When orthorhombic BaSnRuO<sub>5</sub> (#55) is calculated with DFT-HSE06, the calculated minimum vertical gap between the valence and conduction bands is 1.95 eV and the theoretical density is 6.39 g/cc. When Ca7Ru2O12 (R32) is calculated with DFT-HSE06, the calculated minimum vertical gap between the valence and conduction bands is 2.92 eV, the theoretical density is 4.09 g/cc and the E<sub>hull</sub> (compound itself excluded from the hull) is 2 meV atom⁻¹. When Be3Bi2P4 (C2/m) is calculated with r2SCAN+rVV10, the calculated minimum vertical gap between the valence and conduction bands is 0.24 eV. When tetragonal Na<sub>4</sub>SnO<sub>4</sub> (#114) is calculated with DFT-HSE06, the calculated minimum vertical gap between the valence and conduction bands is 3.70 eV and the calculated band gap with SOC is 3.69 eV. We ran r2SCAN+U+rVV10 on triclinic ZnNiSb<sub>2</sub>O<sub>5</sub> (#2) and found that its calculated minimum vertical gap between the valence and conduction bands is 2.00 eV. As measured, SiC (3C, F-43m) has a smallest direct gap of 6.0 eV (298 K). We ran DFT-HSE06 on 4H-SiC and found that its calculated minimum vertical gap between the valence and conduction bands is 4.37 eV. When tetragonal BaMn<sub>2</sub>P<sub>2</sub> (#139) is calculated with DFT-HSE06, the calculated minimum vertical gap between the valence and conduction bands is 1.19 eV. We ran DFT-HSE06 on trigonal Ni<sub>4</sub>Co<sub>3</sub>V<sub>9</sub>B<sub>18</sub>N<sub>18</sub>Cl<sub>32</sub> (#156) and found that its calculated minimum vertical gap between the valence and conduction bands is 2.29 eV. When rhombohedral Cd<sub>2</sub>Cr<sub>4</sub>TeS<sub>7</sub> (#160) is calculated with DFT-HSE06, the calculated minimum vertical gap between the valence and conduction bands is 1.79 eV. We ran r2SCAN+rVV10 on orthorhombic CuNbO<sub>2</sub>(CO<sub>3</sub>) (#56) and found that its calculated minimum vertical gap between the valence and conduction bands is 0.45 eV. In the lab, GdBiO3 (fluorite-type cubic, Fm-3m) shows a band gap of 2.25 eV (powder, UV-Vis diffuse reflectance). When monoclinic GdBiO<sub>3</sub> (#11) is calculated with DFT-HSE06, the calculated minimum vertical gap between the valence and conduction bands is 3.82 eV. We ran DFT-r2SCAN on orthorhombic ScGa<sub>4</sub>N<sub>5</sub> (#36) and found that its calculated minimum vertical gap between the valence and conduction bands is 2.62 eV.